Computed values

| compound | space group | case | theory | remark | result | experiment |
|---|---|---|---|---|---|---|
| GeSi5N8 | I-4 | - | DFT (LDA) | doubtful | harmonic mean of the directional hole effective masses 1.276 m_e | - |
| Be | P63/mmc | - | DFT-PBEsol | - | single-crystal elastic constant C33 383.8 GPa; single-crystal elastic constant C44 169.0 GPa; Poisson's ratio (Voigt–Reuss–Hill average) 0.054; polycrystalline longitudinal elastic wave velocity vl 13.23 km/s; shear sound speed (polycrystalline) 9.081 km/s; elastic-constant Debye temperature TD 1482 K | C33 336.4 GPa (single crystal, 298 K, adiabatic), C44 162.5 GPa (hcp, single crystal), Poisson's ratio 0.032 (polycrystal, 295 K), longitudinal speed of sound 12890 m/s (293 K), transverse speed of sound 8.88 km/s (polycrystal, 295 K), Debye temperature 1440 K (calorimetric, low-temperature limit) |
| PbZnSSe | R3m | - | DFT-PBE | - | calculated minimum direct energy gap 1.491 eV | - |
| Cd3SeTe2 | C2 | +3% biaxial strain in the (001) plane | DFT-PBEsol | - | average volume per atom 29.2 Å³ per atom | - |